Computed values

Task: estimate the r²SCAN result for the (0001) surface of Ni4Zn2AlGe [R-3m] (no spin).
Answer: surface energy σ 1.57 J m-2

Task: estimate the r²SCAN result for TiCdAl$_2$As$_4$ (102) [I$\bar{4}$, No. 82].
Answer: surface energy σ 0.79 J m-2

Task: estimate the r2SCAN+rVV10 result for BiHf7Si7BO32 [P-42m].
Answer: enthalpy of formation -3.27 eV/atom

Q: What does PBEsol ΔSCF, scaled to measurement give for Cs$_2$LuYSi$_2$S$_8$ [C2, No. 5]?
A: The estimated energy of the first Ce³⁺ 4f–5d absorption band is 2.85 eV.

Task: estimate the r²SCAN result for Cs$_5$NiAs$_2$ [P$\bar{3}$m1, No. 164].
Answer: volume 50.7 A^3/atom

Task: estimate the a search for surface states (r2SCAN) result for Mg$_2$Be$_4$GaAl$_3$N$_8$ [P$\bar{3}$m1, No. 164].
Answer: computed total in-gap energy width of surface states 0.17 eV, computed extension of filled surface states into the gap from the valence band edge 0.00 eV and computed extension of empty surface states into the gap from the conduction band edge 0.17 eV

Q: What does r²SCAN give for Ca$_2$Re$_3$O$_{12}$ [C2/c, No. 15]?
A: The shear modulus G is 22 GPa and the tensile modulus is 56 GPa.

Q: What does r2SCAN+U+rVV10 give for Mn(H$_2$PO$_3$)(H$_2$PO$_2$) [Cc, No. 9]?
A: The site magnetic moment (max.) is 4.21 μB, the saturation magnetic polarisation J$_s$ is 0.00 T and the FM stabilisation energy against the most favourable competing order is -2 meV per magnetic atom.

Q: What does r²SCAN give for Sc2Ti3C4 [C2/m] (remark: the magnetic order is undecided)?
A: The site magnetic moment (max.) is 0.03 μB, the saturation magnetic polarisation J$_s$ is 0.04 T and the modulus of the electron spin polarization P(E$_F$) is 48 %.

Task: estimate the r2SCAN+rVV10 result for AgIn$_5$Se$_8$ [Pmma, No. 51].
Answer: B$_0$ 62 GPa

Q: What does r²SCAN give for LiAlSi$_2$As$_4$ [I$\bar{4}$, No. 82]?
A: The B$_0$ is 66 GPa.

Q: What does r²SCAN give for interstitial H in Nb2Cu [Fmmm]?
A: The net cell magnetic moment change ΔM for one added H atom is 0.00 μB.